First-principles data

SevenNet-l3i5 (machine-learned potential) predicts that hexagonal close-packed Mg has a cell volume per atom of 22.9 Å³ per atom. When Mg (P63/mmc) is measured, the volume is 23.79 Å³/atom (diffraction). PBEsol gives intermetallic LaPb3 (Pm-3m) a cell volume per atom of 29.1 Å³ per atom. In the lab, it shows a volume of 29.52 Å³/atom (diffraction). PBE predicts that body-centered cubic Nb has a cell volume per atom of 18.2 Å³ per atom. As measured, it has a volume of 18.56 Å³/atom (diffraction). PBEsol gives 3C-SiC (F-43m) (-2.4% uniaxial strain along [110]) a cell volume per atom of 10.2 Å³ per atom. When unstrained SiC (F-43m) is measured, the volume is 10.35 Å³/atom (diffraction).